Simulation summary

With PBEsol, we obtain for trigonal Ti2WCN2 (space group P3m1) a theoretical density of 9.134 g cm⁻³, a mean NN distance of 2.114 Å, a unit cell dimension a of 3.005 Å, a c lattice constant of 7.428 Å and an avg. NN distance at the W site (6 neighbors) of 2.160 Å.
Calculations on trigonal lanthanum oxyselenide (La2O2Se) (space group P-3m1) with PBEsol yield a theoretical density of 6.415 g cm⁻³, a mean NN distance of 2.531 Å, a unit cell dimension a of 4.047 Å, a c lattice constant of 7.094 Å and an avg. NN distance at the La site (4 neighbors) of 2.411 Å. When La2O2Se (P-3m1) is measured, a = 4.07, c = 7.124 Å (diffraction).
With rev-vdW-DF2, we obtain for monoclinic Nb4SeTe7 (space group Pm) a theoretical density of 7.085 g cm⁻³, a mean NN distance of 2.743 Å, a unit cell dimension a of 6.305 Å, a b of 3.630 Å, a c lattice constant of 13.76 Å and a β (conventional cell) of 90.97 °.
Calculations on orthorhombic Al3B3N4As2 (space group Amm2) with PBE+D3(BJ) yield a theoretical density of 3.151 g cm⁻³, a mean NN distance of 1.654 Å, a unit cell dimension a of 6.656 Å, a b of 2.828 Å, a c lattice constant of 17.88 Å and an average distance from the As site to its first coordination shell of 1.964 Å.
Calculations on orthorhombic hafnia (HfO2) (space group Pbca) with PBE yield a theoretical density of 9.984 g cm⁻³, a mean NN distance of 2.103 Å, a unit cell dimension a of 5.173 Å, a b of 5.317 Å, a c lattice constant of 10.18 Å and a shortest interatomic distance involving Hf of 2.060 Å. Experimentally, it has a = 5.06, b = 10.017, c = 5.228 Å (diffraction, on the paper's own axes). Experimentally, HfO2 (phase not stated) has a density of 10.108 g/cm³ (X-ray diffraction).
Calculations on Ba2ZrRuO6 (space group P4/mmm) with PBEsol yield a theoretical density of 6.811 g cm⁻³, a mean NN distance of 2.189 Å, a unit cell dimension a of 4.095 Å, a c lattice constant of 8.184 Å and an avg. NN distance at the Ru site (4 neighbors) of 2.018 Å.
With PBEsol, we obtain for cubic ZrNi4Zn (space group F-43m) (under biaxial strain of +0.8% in the (110) plane) a theoretical density of 8.629 g cm⁻³, a mean NN distance of 2.483 Å, a shortest Ni nearest-neighbour distance of 2.331 Å, a maximum first-shell bond length around nickel of 2.401 Å and a relative change in the (110) interplanar spacing of -0.679 %.
Calculations on hexagonal PbZnTe2 (space group P-6m2) with rev-vdW-DF2 yield a theoretical density of 5.684 g cm⁻³, a mean NN distance of 2.785 Å, a unit cell dimension a of 4.348 Å, a c lattice constant of 18.83 Å and an average distance from the Te site to its first coordination shell of 2.823 Å.